{"compound": "Sn8Si7C", "space_group": "R3m", "system": "under an applied pressure of 2 GPa", "method": "r²SCAN", "length of lattice vector a [angstrom]": 4.125, "lattice parameter c [angstrom]": 81.61, "theoretical density [g cm⁻³]": 4.797, "average nearest-neighbor distance [angstrom]": 2.458, "d_min(Si–first shell) [angstrom]": 2.322, "largest Si–ligand distance in the first coordination shell [angstrom]": 2.601}
{"compound": "SnZn6SSe6", "space_group": "R3m", "method": "r²SCAN", "formation enthalpy [eV per atom]": -0.58}
{"compound": "SnCuSc3Se7", "space_group": "P63", "method": "GGA-PBEsol", "formation enthalpy [eV per atom]": -1.09}
{"compound": "VTe2", "space_group": "P-6m2", "system": "ferromagnetic", "method": "optPBE-vdW", "volume per atom [Å³ per atom]": 27.9, "observed": "VTe2 (C2/m): volume = 24.47 Å³/atom (diffraction)"}